At the r²SCAN level, cubic Ni$_{2}$SiO$_{4}$ (Fd$\bar{3}$m) (biaxially strained by +3% in the (111) plane) (remark: without LO-TO splitting) shows a highest Γ-point phonon frequency of 814 cm⁻¹. Experimentally, unstrained Ni2SiO4 (spinel, Fd-3m) has a highest zone-centre phonon of 849 cm⁻¹ (Raman).
At the HSE level, tetragonal LiCuGa$_{2}$Se$_{4}$ (I$\bar{4}$2m) shows a lattice parameter a of 5.545 angstrom, a unit-cell parameter c of 11.72 angstrom, a calculated density of 4.846 g/cm³, an average nearest-neighbor distance of 2.441 angstrom and an average distance from Se to its 4 nearest neighbors of 2.448 angstrom.